Simulation summary

orthorhombic intermetallic HfNi5 [No. 65] by r2SCAN → lattice parameter a 3.647 Å, lattice parameter b 10.71 Å, cell parameter along the c axis 3.654 Å, calculated density 10.98 g/cm³, avg. NN distance r_NN 2.490 Å, shortest center-to-vertex distance in the Hf coordination polyhedron 2.581 Å
trigonal sodium lithium yttrium arsenide NaLi2YAs2 [No. 164] by r2SCAN → lattice parameter a 4.292 Å, cell parameter along the c axis 7.176 Å, calculated density 3.998 g/cm³, avg. NN distance r_NN 2.662 Å
Rb2PdHg2Cl8 [C2/m] by r2SCAN → lattice parameter a 11.55 Å, lattice parameter b 6.845 Å, cell parameter along the c axis 9.898 Å, calculated density 4.328 g/cm³, avg. NN distance r_NN 2.489 Å, cell angle beta (conventional cell) 109.4 °; vs observed: a = 11.462 Å (on the paper's own axes)
rhombohedral ordered In0.25Ga0.75Te0.5Se0.5 [No. 160], -0.5% biaxial strain parallel to (0001) by r2SCAN+D3(BJ) → lattice parameter a 3.955 Å, cell parameter along the c axis 50.25 Å, calculated density 5.395 g/cm³, avg. NN distance r_NN 2.553 Å, shortest center-to-vertex distance in the Se coordination polyhedron 2.519 Å, distance from selenium to the furthest atom in its first coordination sphere 2.522 Å
rhombohedral sodium tantalum nitride NaTaN2 [No. 166], pressurized to 7.5 GPa by r2SCAN → lattice parameter a 3.092 Å, cell parameter along the c axis 16.42 Å, calculated density 8.501 g/cm³, avg. NN distance r_NN 2.176 Å, shortest center-to-vertex distance in the Ta coordination polyhedron 2.093 Å, distance from tantalum to the furthest atom in its first coordination sphere 2.093 Å; vs observed: NaTaN2 (R-3m) at ambient pressure: a = 3.13, c = 17.013 Å (293 K, powder X-ray diffraction)
orthorhombic intermetallic MgMnPt2 [No. 47], +2.25% [110] uniaxial strain by r2SCAN → lattice parameter a 3.461 Å, lattice parameter b 4.203 Å, cell parameter along the c axis 4.201 Å, calculated density 12.76 g/cm³, avg. NN distance r_NN 2.722 Å, shortest center-to-vertex distance in the Mg coordination polyhedron 2.722 Å
trigonal calcium bismuth oxide CaBi2O6 [No. 162], +1% biaxial strain parallel to (0001) by HSE06 → lattice parameter a 5.558 Å, cell parameter along the c axis 4.989 Å, calculated density 6.892 g/cm³, avg. NN distance r_NN 2.139 Å, shortest center-to-vertex distance in the Ca coordination polyhedron 2.438 Å, distance from calcium to the furthest atom in its first coordination sphere 2.438 Å
trigonal ordered AlAs0.5Sb0.5 [No. 156], +0.5% biaxial strain parallel to (0001) by r2SCAN → lattice parameter a 4.201 Å, cell parameter along the c axis 6.888 Å, calculated density 3.954 g/cm³, avg. NN distance r_NN 2.527 Å, shortest center-to-vertex distance in the Al coordination polyhedron 2.474 Å, distance from aluminum to the furthest atom in its first coordination sphere 2.675 Å
NbPd2 [Immm], at 2 GPa by r2SCAN → lattice parameter a 2.816 Å, lattice parameter b 3.920 Å, cell parameter along the c axis 8.387 Å, calculated density 10.97 g/cm³, avg. NN distance r_NN 2.788 Å, shortest center-to-vertex distance in the Pd coordination polyhedron 2.788 Å
In3GaP4 [P3m1] by r2SCAN → lattice parameter a 4.086 Å, cell parameter along the c axis 13.49 Å, calculated density 4.581 g/cm³, avg. NN distance r_NN 2.481 Å
cubic intermetallic Nb6WAl [No. 200] by r2SCAN → lattice parameter a 5.195 Å, calculated density 9.099 g/cm³, avg. NN distance r_NN 2.635 Å
tetragonal ordered SrS0.5Se0.5 [No. 123] by r2SCAN → lattice parameter a 4.361 Å, cell parameter along the c axis 6.168 Å, calculated density 4.052 g/cm³, avg. NN distance r_NN 3.084 Å
tetragonal intermetallic TiPtNi2 [No. 123] by r2SCAN → lattice parameter a 3.707 Å, cell parameter along the c axis 3.692 Å, calculated density 11.79 g/cm³, avg. NN distance r_NN 2.616 Å
tetragonal palladium(II) oxide, +2% [001] uniaxial strain by r2SCAN → lattice parameter a 3.027 Å, cell parameter along the c axis 5.481 Å, calculated density 8.094 g/cm³, avg. NN distance r_NN 2.042 Å, shortest center-to-vertex distance in the O coordination polyhedron 2.042 Å, distance from oxygen to the furthest atom in its first coordination sphere 2.042 Å; vs observed: unstrained PdO (P42/mmc): density = 8.31 g/cm³; unstrained PdO (tetragonal, cooperite (PdS) type, P42/mmc): a = 3.043, c = 5.338 Å (X-ray diffraction)
orthorhombic intermetallic LaIrGa3 [No. 42] by r2SCAN → lattice parameter a 6.153 Å, lattice parameter b 6.163 Å, cell parameter along the c axis 10.50 Å, calculated density 9.016 g/cm³, avg. NN distance r_NN 2.618 Å, mean interatomic distance between lanthanum and its 16 nearest neighbouring atoms 3.363 Å
ZrPtS3Te [P3m1] by r2SCAN+D3(BJ) → lattice parameter a 3.719 Å, cell parameter along the c axis 11.46 Å, calculated density 6.174 g/cm³, avg. NN distance r_NN 2.542 Å, shortest center-to-vertex distance in the Pt coordination polyhedron 2.467 Å, distance from platinum to the furthest atom in its first coordination sphere 2.600 Å